First-principles data

Crystal	Space group	Case	Theory	Remark	Calculated band gap [eV]	expt.
post-perovskite calcium stannate	-	-	QSGW	-	5.7	CaSnO3 (Pnma): optical gap 4.44 eV (at an unstated temperature)
Zr2Pt2GaSb	No. 122	+0.8% strain applied along the [110] axis	TM	-	1.0	-
RaBaSe2	No. 166	-	HSE06	-	2.9	-
CdMg3S2Te2	No. 6	-	AM05+U	-	1.0	-
La4O	No. 221	-	r2SCAN+D3(BJ)	-	0.0	-
Cr6ZnSi	No. 123	-	LDA	-	0.0	-
CsVI3	No. 194	-	SCAN+rVV10	not the ground state	1.9	-
PtAl	No. 129	-	HISS	-	0.0	PtAl (P213): band gap 0 eV (a metal, no gap)